[r²SCAN] Nb3VB8 (niobium vanadium boride) (#191): bulk modulus K = 295 GPa
[r²SCAN] Co2Fe4TeSe5 (Pm): average volume per atom = 22.7 Å³ per atom
[r²SCAN] AlF3 (Fd-3m): static εr = 3.5; vs measured: AlF3 (R-3c): static permittivity 6
[r2SCAN with the gap of HSE06, with independent particles] SrSbO2Br (#63), gap: HSE06, wavelength: 193, period: 100, width: 30, height: 150: film n at 193 nm = 2.59, Im(ñ) of the film at 193 nm = 0.90
[r2SCAN+rVV10] Te3Se3 (#148), (01-12)-oriented surface: ionization potential = 5.26 eV
[r2SCAN+rVV10] Ag4Pd4Au2Po4Te7 (#166): shear modulus = 13 GPa, elastic modulus (E) = 36 GPa
[r²SCAN] Sr2Ir2O7 (strontium iridium oxide) (#227): shear modulus = 83 GPa, elastic modulus (E) = 215 GPa
[PBEsol] TiV11Ga3Si (titanium vanadium gallium silicide) (#8): average volume per atom = 13.2 Å³ per atom
[Meep, on r2SCAN+U with the gap of HSE06] Nb2VO6 (P42/mnm): wire-grid polarizer extinction ratio at 193 nm = 29.0 dB, optical transmission through the wire-grid polarizer (WGP) at 193 nm = 27 %
[HSE06] TlAsS2 (Cc): computed minimum direct band gap = 2.28 eV, computed Eg (with SOC) = 1.46 eV; vs measured: TlAsS2 (lorandite, P21/c): band gap 2.25 eV (single crystal, polarized optical spectroscopy), band gap 1.8 eV
[r²SCAN] half-Heusler ScPtBi: crystal density = 10.92 g/cc, atomization energy per atom = 5.05 eV atom⁻¹, electronic density of states at the Fermi level N(EF) = 0.008 per eV per atom
[r²SCAN] CuB6AsSe (#53): net magnetic moment μ = 0.00 μB per atom
[HSE06] BeSiS3 (#20): computed minimum direct band gap = 3.86 eV
[r²SCAN] Co2P (P-6), (111) surface: specific surface energy = 1.68 J m-2
[r²SCAN] Cs2LiPO4 (#36): net magnetic moment μ = 0.00 μB per atom
[r²SCAN] Cs4GaAlSb2Te2 (C2): E_form = -0.82 eV atom⁻¹